Calculated properties

Crystal & Symmetry & System & Functional & Remark & Result & experiment \\
\hline
Ca3(BO3)As & P63/mmc & - & r2SCAN & - & calculated band gap 2.9 eV & - \\
monoclinic Er3TbBr6 & P2/m, no. 10 & - & r2SCAN+rVV10 & - & volume 34 Å³ per atom & - \\
monoclinic Al3GaBe2O8 & P21/c, no. 14 & - & an optimally tuned hybrid with spin-orbit coupling & - & calculated band gap 8.9 eV & - \\
pyrochlore Ta2Hg2O7(110) surface & - & - & r2SCAN+rVV10 & may be polar & surface energy 1.5 J/m² & - \\
monoclinic Bi2SCl4 & P21/m, no. 11 & - & r2SCAN+rVV10 & - & formation energy -1.0 eV per atom & - \\
CsGa3Th3Te3 & C2/m & (001) surface & r2SCAN+rVV10 & - & work function 1.1 eV & - \\
CdInAlGeN4 & Pc & - & G0W0 with spin-orbit coupling & - & calculated band gap 2.7 eV & - \\
HgP6ON10 & C2/m & - & DD-r2SCANH with spin-orbit coupling & - & excess of the least direct gap over the band gap by DD-r2SCANH 0.00 eV & - \\
Ca3SbN & Pm-3m & (110) surface & r2SCAN & may be polar & surface energy 1.7 J/m² & - \\
tetragonal TaAlO4 & I41md, no. 109 & - & HSE06 & - & calculated least direct gap 4.30 eV; calculated band gap with spin-orbit coupling 4.28 eV & - \\
tetragonal PbF3(102) surface & P42/mcm, no. 132 & - & HSE06, as a correction to r2SCAN+rVV10 & - & ionisation energy by HSE06 9.07 eV; electron affinity by HSE06 at the most stable face 5.58 eV & - \\
layered hexagonal MoMgN2 & - & - & r2SCAN & - & density 6.38 g/cm³; energy above competing phases -217 meV/atom; cohesive energy 5.30 eV/atom & - \\
tetragonal Pt2PdCo(101) surface & P4/mmm, no. 123 & - & r2SCAN & - & work function 5.0 eV & - \\
tetragonal ordered Ge0.125Si0.875(001) surface & I-42m, no. 121 & - & r2SCAN+rVV10 & may be polar & surface energy 1.6 J/m² & - \\
rhombohedral PtPbF6 & R-3, no. 148 & - & r2SCAN+rVV10 & - & magnetic moment 0.0 μB per atom & - \\
Ca2Hf3O8 & C2/m & - & DD-r2SCANH with spin-orbit coupling & - & excess of the least direct gap over the band gap by DD-r2SCANH 0.14 eV & - \\
tetragonal Al2La3O7(001) surface & I4/mmm, no. 139 & - & r2SCAN & - & surface energy 0.9 J/m² & - \\
tetragonal Ti2KAs2O & I4/mcm, no. 140 & - & r2SCAN & - & magnetic moment 0.0 μB per atom & - \\
monoclinic PbZnB2O6 & P21/c, no. 14 & - & HSE06 & - & calculated band gap 2.5 eV & - \\
GeWO5 & P4/n & - & r2SCAN & - & magnetic moment 0.0 μB per atom & - \\
rhombohedral SrTl2Te2 & R-3m, no. 166 & - & optB86b-vdW & - & magnetic moment 0.0 μB per atom & - \\
cubic VFeO4 & P-43m, no. 215 & - & r2SCAN, at 300 K with vibrations & - & volume at 300 K with vibrations by r2SCAN 11.87 Å³ per atom & VFeO4 (Cmcm): volume = 11.86 Å³/atom (diffraction) \\
tetragonal Sn4Au4Th3 & I-42m, no. 121 & - & HSE06 & - & calculated least direct gap 0.75 eV; calculated band gap with spin-orbit coupling 0.30 eV & - \\
trigonal GaMo5(01-11) surface & P-3m1, no. 164 & - & r2SCAN & - & work function 4.1 eV & - \\
orthorhombic AlRhCa(101) surface & Pnma, no. 62 & - & r2SCAN & - & work function 2.8 eV & - \\
ScGe5Nb18S36 & P321 & - & r2SCAN & - & mean surface energy of the equilibrium shape 0.21 J/m²; share of the equilibrium shape on its main form of face 85 %; flatness of the equilibrium shape 11.35; elongation of the equilibrium shape 1; sphericity of the equilibrium shape 0.41 & - \\
Pb2ZrO4 & P42/mbc & - & HSE06 & - & calculated band gap 3.3 eV & - \\
triclinic Ir4Si3As2Te3 & P-1, no. 2 & - & r2SCAN+rVV10 & - & shear modulus 104 GPa; Young's modulus 255 GPa & - \\
tetragonal AgYTe2 & P-421m, no. 113 & - & r2SCAN+rVV10 & - & density 6.39 g/cm³; energy above competing phases 2 meV/atom; cohesive energy 4.20 eV/atom & density = 6.45 g/cm³ (tetragonal, AgGdTe2 type, X-ray) \\
tetragonal PdNi2Nb & I4/mmm, no. 139 & - & r2SCAN+rVV10 & - & bulk modulus 230 GPa & - \\
trigonal Ta10Ge6Si(21-30) surface & P-31m, no. 162 & - & r2SCAN & - & work function 4.6 eV & - \\
triclinic Au2Na8Te5Cl30(001) surface & P-1, no. 2 & slab: large & the study of adsorption in HSE06+D4 (starting from r2SCAN+rVV10's structures) & - & adsorption energy of CO by HSE06+D4 -0.75 eV & - \\